stannite Cu2ZnGeS4 (space group I-42m)
functional: SOGGA11
volume: 18.9 Å³/atom

monoclinic Al₅AsP₂Sb₂ (space group #9)
functional: r²SCAN
volume: 24.2 Å³/atom

trigonal CSi (space group #156), (11-20) biaxial strain, ε = -2%
functional: MACE-MPA-0 (machine-learned potential)
volume: 10.2 Å³/atom
experiment: unstrained CSi (R3m): volume = 10.34 Å³/atom (diffraction)

monoclinic Cd₃Cl₃P (space group #6)
functional: PET-OMat-S (machine-learned potential)
volume: 32.4 Å³/atom
experiment: Cd3Cl3P (P-3m1): volume = 25.71 Å³/atom (diffraction)

tetragonal Ag₂BeGeO₄ (space group #82)
functional: GGA-PBEsol
volume: 11.7 Å³/atom

tetragonal LiMgRbTe₂ (space group #119)
functional: HSE
volume: 32.3 Å³/atom

Hf2CoAl4 (space group Cm)
functional: GGA-PBEsol
volume: 16.3 Å³/atom

tetragonal CuGa₂PSe₂ (space group #119)
functional: DFT-LDA
volume: 20.6 Å³/atom

cubic Mo (space group #229), (111) biaxial strain, ε = -1.5%
functional: PET-MAD-S 1.6 (machine-learned potential)
volume: 15.5 Å³/atom
experiment: unstrained Mo (Im-3m): volume = 15.58 Å³/atom (diffraction)

Pb2BeSTe2 (space group I4/mmm)
functional: GGA-PBEsol
volume: 28.8 Å³/atom

CdZn5S5Se (space group P3m1)
functional: Stillinger-Weber (force field)
volume: 21.1 Å³/atom

bcc W
functional: TM
volume: 15.9 Å³/atom
experiment: volume = 15.85 Å³/atom (diffraction)

HfSeTe (space group I212121)
functional: GGA-PBEsol
volume: 34.2 Å³/atom

TaNbN2 (space group Cm)
functional: r²SCAN
volume: 13.1 Å³/atom

triclinic C₁₂H₄I₄O₂S₄ (space group #2), pressure: 1.5 GPa
functional: rVV10
volume: 15.6 Å³/atom
experiment: C12H4I4O2S4 (P-1) at ambient pressure: volume = 17.76 Å³/atom (300 K, diffraction)

tetragonal Ag₃Au₄Pd (space group #139), (001) biaxial strain, ε = -1.2%
functional: HSE
volume: 17.1 Å³/atom